First-principles data

1. NbRh2Sn intermetallic (#139): WC DOS within ~0.4 eV of E_F 0.676 states/eV per atom
2. Ba4ClFN2 (#166): r2SCAN-L V/N 25.0 Å³ per atom
3. palladium silicide (#189): hybrid DFT (HSE06) calculated E_gap 0.00 eV [experimental value: band gap 0 eV (a metal, no gap)]
4. AsNbSbTa (#25): SCAN (remark: doubtful: it includes the strain energy of another functional's geometry) formation energy -0.33 eV per atom
5. gallium monoxide (#71): DFT (PBEsol) V/N 13.4 Å³ per atom
6. Cu3In4 intermetallic (#65): WC DOS within ~0.2 eV of E_F 0.325 states/eV per atom
7. manganese molybdenum fluoride (MnMoF6) (#148): PET-OMat-S (machine-learned potential) Hill-averaged shear modulus G_H 12.31 GPa, Hill-averaged Young's modulus 28.50 GPa, second-order elastic constant C11 30.28 GPa, second-order elastic constant C12 -7.25 GPa, second-order elastic constant C13 14.86 GPa, second-order elastic constant C33 44.23 GPa
8. Ti3S5Se (R3): BEEF-vdW calculated E_gap 0.00 eV
9. RhCu2Al intermetallic (#139): DFT (PBEsol) bulk modulus K 180 GPa
10. Y3RuAl3Si2 (P-62m): SevenNet-0 (machine-learned potential) Hill-averaged shear modulus G_H 25.44 GPa, Hill-averaged Young's modulus 69.81 GPa, second-order elastic constant C11 110.2 GPa, second-order elastic constant C12 75.43 GPa, second-order elastic constant C13 76.90 GPa, second-order elastic constant C33 150.1 GPa
11. magnesium zinc oxide (MgZnO2) (#115), +1% uniaxial deformation along [001]: mBJ calculated smallest direct gap 3.804 eV [experimental value: MgZnO2 (alloy, P63mc): band gap 4.5 eV (film)]
12. lithium silver bromide (Li3AgBr2) (#139): DFT (r2SCAN) V/N 20.5 Å³ per atom
13. cesium lead bismuth bromide (CsPbBiBr6) (#149): DFT-LDA (remark: doubtful: it relaxed to a cell whose proportions differ from the given one's by over 8%) formation energy -1.32 eV per atom
14. CaCu2SiSe4 (I-42m), on the lattice of CaCu2SiS4: HSEsol calculated E_gap 2.12 eV
15. titanium gold hydride (Ti2AuH2) (#139): DFT-LDA formation energy -0.58 eV per atom
16. TiPt3In2 intermetallic (#123): DFT (PBEsol) (remark: without LO-TO splitting) highest-frequency Γ mode without LO–TO splitting 246 cm^-1
17. AsClI2Zn3 (#6): DFT (r2SCAN) V/N 28.9 Å³ per atom
18. InSn2Sb (R3m): DFT (PBEsol) V/N 28.1 Å³ per atom
19. YTi3 intermetallic (#63): PBEsol+DMFT maximum PM-phase persistent d-shell moment 0.189 μB, max. d-shell μ_inst 1.690 μB, mass enhancement factor 1.223
20. MgCd3S4 (P-43m), -2.4% biaxial strain in the (001) plane, other dimensions held: DFT (PBEsol) (remark: without LO-TO splitting) highest-frequency Γ mode without LO–TO splitting 365 cm^-1
21. barium copper oxide (Ba2CuO3) (#71), [001] axis strained by +1%, remaining dimensions unchanged: hybrid DFT (HSE06) DOS within ~0.2 eV of E_F 0.090 states/eV per atom, energy difference ΔE with respect to the unstrained lattice 0.819 meV per atom, axial stress under uniaxial loading (tensile positive) 1.451 GPa
22. rubidium lithium iodide (RbLiI2) (#71): DFT (PBEsol) formation energy -1.50 eV per atom
23. K2PSbSn2 (#156): DFT (r2SCAN) (remark: without LO-TO splitting) highest-frequency Γ mode without LO–TO splitting 272 cm^-1
24. GeSi4 (#119), pressure: 1.5 GPa: GFN1-xTB (tight binding) V/N 22.0 Å³ per atom